Calculated properties

In2Ti2O7 [C2/m] (under biaxial strain of -1% in the (001) plane) was studied in PBEsol, where its theoretical band gap equals 3.22 eV.
Pd5Cu4 [I4/mmm] (under biaxial strain of +1% in the (100) plane) was studied in HSE06, where its theoretical band gap equals 0.00 eV.
ordered Sc0.25Al0.75N [Amm2] (Amm2 atomic arrangement) was studied in PBEsol, where its theoretical band gap equals 2.80 eV.
Y3PS2 [C2/m] (C2/m order) was studied in r2SCAN, where its theoretical band gap equals 0.00 eV.
defect chalcopyrite HgGa2Se4 (+3% [001] uniaxial strain, lateral dimensions fixed) was studied in LDA, where its theoretical band gap equals 0.80 eV. Measurements on unstrained HgGa2Se4 (I-4) find a band gap of 1.95 eV (single crystal, photoelectric measurements).
Within r2SCAN+D3(BJ), C10H4Br4N2 [Cc] (at p = 6 GPa) is found to have a theoretical band gap of 3.00 eV.
Within DD-RSH-CAM, Ag3NbSe3Te [R3m] is found to have a theoretical band gap of 2.50 eV.
Within LDA, BaCuSeF [P4/nmm] (lattice parameters set to SrCuSeF values) is found to have a theoretical band gap of 1.18 eV. In the lab, unstrained BaCuSeF (P4/nmm) shows a band gap of 3.0 eV (optical measurement).
Within mBEEF, TaNb2WSe8 [P-6m2] is found to have a theoretical band gap of 0.00 eV.
CoCu6 [R-3m] was studied in vdW-DF2, where its theoretical band gap equals 0.00 eV.
C8H8BrNO2 [P21] was studied in EV93, where its theoretical band gap equals 2.43 eV.
Within evGW@r2SCAN, SrSi2-type BaSi2 (+2.4% biaxial strain in (001), no Poisson relaxation) (remark: doubtful) is found to have a theoretical band gap of 0.30 eV. In the lab, unstrained BaSi2 (phase not stated) shows a band gap of 1.3 eV (indirect, approximate).
Within r2SCAN, BiPTe [Pnma] is found to have a theoretical band gap of 0.00 eV.
Within PBEsol, SrCu2SiS4 [P-42c] is found to have a theoretical band gap of 0.75 eV. Experimentally, SrCu2SiS4 (trigonal) has a band gap of 3.04 eV.
Within HSE06, Rh2CoAs [I4/mmm] (lattice parameters set to Rh2CoSb values) is found to have a theoretical band gap of 0.00 eV.
Within r2SCAN, C8H9N3O2Se2 [P-1] is found to have a theoretical band gap of 2.57 eV.
Within r2SCAN, Cr6SnP [Pm-3] is found to have a theoretical band gap of 0.00 eV.
SrCa2Ga4O9 [R32] was studied in evGW0@r2SCAN, where its theoretical band gap equals 4.56 eV.
InGaAlSb3 [Cm] (-3% uniaxial deformation along [001]) was studied in r2SCAN+D3(BJ)-ATM, where its theoretical band gap equals 0.69 eV.
C3H6N8 [P-1] was studied in rVV10, where its theoretical band gap equals 3.80 eV.
A15 V3Au (under biaxial strain of +1.5% in the (111) plane) was studied in optB88-vdW, where its theoretical band gap equals 0.00 eV. In the lab, unstrained V3Au (A15, Pm-3n) shows a band gap of 0 eV (a metal, no gap).
BaSrZr2O6 [I-42m] was studied in WC, where its theoretical band gap equals 3.54 eV.
Co7Ni2 [P-31m] was studied in HSE06, where its theoretical band gap equals 0.00 eV.
BaAg2Pd [Cmcm] was studied in HSE06, where its theoretical band gap equals 0.00 eV.
Within HSE12, MgCdZn2Te4 [P3m1] is found to have a theoretical band gap of 2.33 eV.
Within TASK, Sr3ZrTi2O9 [P-3m1] is found to have a theoretical band gap of 3.14 eV.
Within MS0, ZrNbSn2S8 [Pm] is found to have a theoretical band gap of 0.00 eV.
Pb2HfO4 [I4/mmm] (at p = 12 GPa) was studied in GW (G₀W₀@PBEsol), where its theoretical band gap equals 2.38 eV.
Pd3Sb2S8 [P-3m1] was studied in HSE06+D3(BJ), where its theoretical band gap equals 1.86 eV.
Mg3NbAu4 [P4/mmm] (+2% biaxial strain in (001), no Poisson relaxation) was studied in HSE06, where its theoretical band gap equals 0.00 eV.
FeCo8 [I4/mmm] (-2% uniaxial strain along [110]) was studied in HSE06, where its theoretical band gap equals 0.00 eV.
Within r2SCAN, Ta2WO8 [Cm] is found to have a theoretical band gap of 0.00 eV.